Q: What does r2SCAN meta-GGA give for the (13-3) surface of B2Se3 [Cc]?
A: The semilocal ionisation energy is 5.31 eV and the semilocal electron affinity is 3.78 eV.

Task: estimate the r2SCAN meta-GGA result for Nb2B3Sb [Imma].
Answer: net moment 0.0 μB/atom

Task: estimate the r²SCAN+rVV10 result for the (010) surface of RbKLa2S4 [Pnma].
Answer: ionization energy 2.6 eV

Q: What does r²SCAN+rVV10 give for orthorhombic BaLu2Sn2Se [Pmmn, #59]?
A: The shear modulus is 28 GPa and the Young's modulus is 73 GPa.

Q: What does HSE06+D3 give for orthorhombic GaSI [Pca21, #29]?
A: The calculated least direct gap is 3.26 eV, the calculated band gap with spin-orbit coupling is 2.95 eV, the density is 4.35 g/cm³ and the energy above competing phases is -15 meV/atom.
When GaSI (phase not stated) is measured, the density is 3.74 g/cm³.

Q: What does r2SCAN meta-GGA give for trigonal SrIr3Te6 [P-31m, #162]?
A: The net moment is 0.0 μB/atom.

Task: estimate the r²SCANh result for triclinic KMnS2 [P-1, #2].
Answer: energy of formation -1.2 eV/atom

Q: What does r2SCAN meta-GGA give for monoclinic Fe2NiAl3 [P2/m, #10]?
A: The volume is 12 Å³/atom.

Q: What does r2SCAN meta-GGA give for BiGaO3 [Ia-3]?
A: The volume is 13 Å³/atom.

Q: What does HSE06 hybrid DFT give for B-divanadium pentoxide?
A: The calculated band gap is 2.6 eV.
In experiments on V2O5 (orthorhombic alpha-V2O5, Pmmn), the optical gap is 2.47 eV (powder, UV-Vis absorption).

Q: What does r²SCAN+U give for orthorhombic NbWO5 [Pnma, #62]?
A: The net moment is 0.0 μB/atom.

Task: estimate the r²SCAN+U result for orthorhombic tungstia (WO3) [Pnma, #62].
Answer: calculated band gap 1.7 eV
Experimentally, WO3 (P21/c) has a band gap of 2.76 eV.

Q: What does HSE06 hybrid DFT give for rhombohedral K3CuTe2 [R-3c, #167]?
A: The energy of formation is -0.9 eV/atom.

Q: What does r²SCAN+rVV10 give for monoclinic PdAuBi3 [Pm, #6]?
A: The volume is 25 Å³/atom.

Q: What does r²SCAN+rVV10 give for orthorhombic Cu2NiGe [Pmmn, #59]?
A: The net moment is 0.0 μB/atom.

Task: estimate the the study of a defect (r²SCAN, against HSE06's band edges) result for Na on Ca's site in Ba3Ca4H12BrCl [P-6].
Answer: dopant's formation energy in mid-gap 1.23 eV

Q: What does r²SCAN+rVV10 give for monoclinic CsCuSnS3 [P21/m, #11]?
A: The volume is 28 Å³/atom.

Q: What does r2SCAN meta-GGA give for rhombohedral BaReSbO7 [R-3, #148]?
A: The mean surface energy of the equilibrium shape is 0.31 J/m², the share of the equilibrium shape on its main form of face is 55 %, the flatness of the equilibrium shape is 2.49, the elongation of the equilibrium shape is 1, the sphericity of the equilibrium shape is 0.79 and the formation energy of a 5 nm particle is -2.058 eV per atom.

Q: What does a Pourbaix diagram (r²SCAN, with tabulated energies of ions and oxides) give for hexagonal Hg3Nb13N12 [P-6m2, #187] (pH: 7)?
A: The driving force to decompose in water at pH 7 and 1.23 V is 3.91 eV per atom, the share of its atoms other than O and H that dissolve or leave as gas at pH 7 and 1.23 V is 43 % and the volume of the solids with oxygen that it turns into at pH 7 and 1.23 V, over its own is 1.9.

Task: estimate the r2SCAN meta-GGA result for the (101) tetragonal Th2O2S surface [I4/mmm, #139].
Answer: work function 3.0 eV

Task: estimate the HSE06 hybrid DFT result for Li2FeO4 [Fd-3m].
Answer: calculated least direct gap 2.34 eV

Q: What does r²SCAN0 give for cubic CaTeF6 [Fm-3m, #225]?
A: The net moment is 0.0 μB/atom.

Q: What does r2SCAN meta-GGA give for BaCuSi [P63/mmc]?
A: The density is 5.04 g/cm³, the energy above competing phases is 70 meV/atom, the cohesive energy is 3.84 eV/atom and the states at Fermi level is 0.66 per eV per atom.

Task: estimate the r2SCAN meta-GGA result for the (321) cubic Fe3Co4Si surface [Im-3m, #229].
Answer: surface energy 2.8 J/m2